[PBEsol] Cr2N [I41/amd]: electronic DOS in a window of about ±0.2 eV centered on the Fermi energy = 0.959 states/eV per atom, relative energy E_rel (reference: P-31m structure) = 79.45 meV atom⁻¹
[r2SCAN+D3(BJ)] orthorhombic CH3Cl3Sn [#62]: a-axis length = 6.341 Å, unit cell dimension b = 9.591 Å, length of lattice vector c = 10.26 Å, D_calc = 2.556 g/cm3, average nearest-neighbor distance ⟨dNN⟩ = 1.685 Å, distance from carbon to the closest atom in its first coordination shell = 1.085 Å; vs experimental value: a = 6.411, b = 9.564, c = 10.637 Å (293 K, diffraction, on the paper's own axes)
[PBEsol] AgAlO2 [P63/mmc]: bulk elastic modulus = 171 GPa
[PBEsol] monoclinic Ni3Sn4 [#12], shear strain of +4.5% between the [001] and [010] directions: electronic DOS in a window of about ±0.2 eV centered on the Fermi energy = 0.403 states/eV per atom, E(ε) − E(0) = 6.844 meV atom⁻¹, shear stress = 2.791 GPa